Calculated properties

BaBO3 (P1)
functional: r²SCAN
static dielectric constant ε_0: 8.2

Zr6CuSi2 (P-62m)
functional: GGA-PBEsol
incompressibility: 128 GPa

Mg4SSe3 (Pm-3m), at a pressure of 3 GPa
functional: r²SCAN
lowest zone-center optical phonon frequency (negative if imaginary): 83.15 cm⁻¹
Tr(κ_L)/3 at room temperature: 12.14 W/(m K)
directionally averaged lattice thermal conductivity at room temperature without isotope scattering: 12.42 W/(m K)

CuBiW2O8 (P1), +1% biaxial strain in the (001) plane
functional: r²SCAN
ΔE vs. the undeformed cell: 1.503 meV atom⁻¹
mean in-plane stress σ_∥ (positive = tensile): 1.801 GPa

Co2TaSi3 (P-4m2)
functional: r²SCAN
remark: without LO-TO splitting
maximum zone-center phonon frequency (no LO-TO splitting): 378 cm⁻¹

alpha-cristobalite GeO2 (P41212), -1.5% biaxial strain in the (100) plane, other dimensions held
functional: GGA-PBEsol
lowest zone-center optical phonon frequency (negative if imaginary): 71.36 cm⁻¹
mean high-frequency relative permittivity: 3.041
directionally averaged long-wavelength refractive index: 1.744
experiment: unstrained GeO2 (P42/mnm): electronic permittivity = 4.1 (in the basal plane); unstrained GeO2 (amorphous): refractive index = 1.6 (glass)

Pt5InP (P4/mmm)
functional: HSE
remark: doubtful: it includes the strain energy of another functional's geometry
formation energy per atom: -0.64 eV/atom

Y2SSeH2 (P-3m1)
functional: GGA-PBEsol
mean atomic volume: 15.3 A^3/atom

HfNb3Ru2Zn2 (I4mm)
functional: HSE
incompressibility: 173 GPa

K2CaMgP2 (P-4m2)
functional: QSGW
theoretical minimum vertical band gap: 2.951 eV

IrPtAg2Cu6 (Pm)
functional: HSE
D(E) averaged from about 0.4 eV below to about 0.4 eV above E_F: 0.317 states/eV per atom

Ca2As2O7 (C2/m), on the lattice of Ca2Ta2O7
functional: evGW0@r2SCAN
theoretical energy gap: 6.31 eV

YZrSnC (P-3m1), on the lattice of ScZrSnC
functional: WC
D(E) averaged from about 0.2 eV below to about 0.2 eV above E_F: 0.355 states/eV per atom

C6N4 (P2_1/c), at a pressure of 1 GPa
functional: HSE06+D3(BJ)
mean atomic volume: 14.2 A^3/atom

Ba2Cu3S5 (Cmmm)
functional: HSE
mean atomic volume: 24.3 A^3/atom

Mg3Pd2CuGa3 (P-62m)
functional: OFR2
remark: doubtful: it includes the strain energy of another functional's geometry
formation energy per atom: -0.43 eV/atom